Calculated properties

With rVV10, we obtain for MgGe2HfO5 (space group P3m1) an atomic volume of 15.3 Å3/atom. With DFT-PBEsol, we obtain for Pt4SiGe3 (space group Pm) (+0.5% biaxial strain in the (010) plane) a distance from silicon to the furthest atom in its first coordination sphere of 2.617 Å and an out-of-plane strain ε_⊥ for the (010) orientation of -0.621 %. Calculations on ordered MoS0.25Se1.75 (space group Cm) (under biaxial strain of +2.4% in the (100) plane, other dimensions fixed) with PBE0@PBE yield a calculated energy band gap of 1.76 eV. Calculations on In5GaN6 (space group P3m1) (+1% uniaxial strain along [0001]) with GFN1-xTB (tight binding) yield a ΔE vs. the undeformed cell of 0.570 meV/atom and a longitudinal stress in uniaxial tension (+) or compression (−) of 1.107 GPa. Calculations on MnNiAl2 (space group P4/mmm) with DFT-r2SCAN yield a net magnetization of 0.67 μB per atom. Experimentally, Ni0.5Mn0.5Al (alloy, Pm-3m) has a saturation moment per atom of 0.385 μB (4 K, vibrating sample magnetometry). With GW (G₀W₀@PBE), we obtain for rocksalt lithium chloride ((110) biaxial strain, ε = -1%) a calculated energy band gap of 9.27 eV. Experimentally, unstrained LiCl (NaCl structure, Fm-3m) has a band gap of 9.5 eV (approximate value). Calculations on ordered NbS1.5Se0.5 (space group P-6m2) (ordering with P3m1 symmetry, 15% of pairs unlike) with GFN1-xTB (tight binding) yield a calculated energy band gap of 0.00 eV. With DFT (LDA), we obtain for Cr2W3N5 (space group P-6m2) (remark: doubtful) a net magnetization of 0.00 μB per atom. With revPBE, we obtain for wurtzite aluminum antimonide an atomic volume of 30.9 Å3/atom. As measured, AlSb (F-43m) has a volume of 28.86 Å³/atom (diffraction). With DFT (LDA), we obtain for PbS (space group Fm-3m) (on the lattice of PbSe) a Voigt-Reuss-Hill Poisson ratio ν_VRH of 0.207. When unstrained PbS (Fm-3m) is measured, the Poisson's ratio is 0.28 (300 K, ultrasonic pulse-echo). Calculations on Ca4ZnO5 (space group I4/mmm) (+1.6% strain applied along the [001] axis) with DFT-PBE yield a ΔE vs. the undeformed cell of 1.612 meV/atom and a longitudinal stress in uniaxial tension (+) or compression (−) of 2.506 GPa. Calculations on Ge2Bi2SeTe4 (space group Cm) with MACE-MPA-0 (machine-learned potential) yield an atomic volume of 33.0 Å3/atom. With DFT-PBE, we obtain for HfSnGe2O8 (space group I-4) (remark: doubtful) a hole effective mass m_h* harmonically averaged over directions of 4.934 m₀. Calculations on rocksalt vanadium nitride with DFT-r2SCAN yield a N(E) within ~0.2 eV of E_F of 0.839 states/eV per atom, an average electron speed at the Fermi level of 4.345 10⁵ m/s, a G_H of 168.9 GPa, a Hill Young's modulus E_H of 433.8 GPa, a c11 of 652.2 GPa and a c12 of 175.6 GPa. As measured, VN (Fm-3m) has a shear modulus of 159 GPa (isotropic average) and a Young's modulus of 357 GPa (NaCl type). As measured, VN (Fm-3m) has a C11 of 533 GPa (film, line-focus acoustic microscopy) and a C12 of 135 GPa (film, line-focus acoustic microscopy). Calculations on Pb6S3SeTe2 (space group C2/m) ((100) biaxial strain, ε = +0.5%) with DFT-PBE yield a cell length a of 14.58 Å, a unit-cell parameter b of 4.424 Å, a c-axis lattice parameter of 12.53 Å, a ρ of 7.617 g/cm^3, a ⟨d_NN⟩ of 3.059 Å and a distance from selenium to the closest atom in its first coordination shell of 3.136 Å. With DFT-PBEsol, we obtain for Ge2Bi2STe4 (space group Cm) (remark: doubtful: the gap is so narrow that the bands may be inverted) a hole effective mass m_h* harmonically averaged over directions of 0.153 m₀. Calculations on a sheet of TiF3 (-1% biaxial strain in its plane) with HSEsol yield a calculated energy band gap of 2.81 eV. Calculations on Co2AgAl2 (space group I4/mmm) with LAK yield a net magnetization of 0.59 μB per atom. With MACE-MPA-0 (machine-learned potential), we obtain for Re2Cr (space group P-3m1) a formation enthalpy of 0.21 eV/atom. With HSE06@PBE, we obtain for Ga5AlN6 (space group P3m1) ((0001) biaxial strain, ε = +1.2%) a calculated minimum vertical band gap of 3.357 eV. With DFT-PBE, we obtain for PdPtSi (space group P-62m) a N(E) within ~0.2 eV of E_F of 0.182 states/eV per atom. Calculations on erbium dialuminide (space group Fd-3m) with DFT-PBEsol (remark: doubtful) yield a formation enthalpy of -0.51 eV/atom. Calculations on CuPt-ordered Ga2PAs (space group R3m) with DFT-PBEsol yield an atomic volume of 21.3 Å3/atom. Calculations on IrCo2 (space group C2/c) with MACE-MPA-0 (machine-learned potential) (remark: without LO-TO splitting) yield a highest Γ-point phonon frequency of 238 cm⁻¹.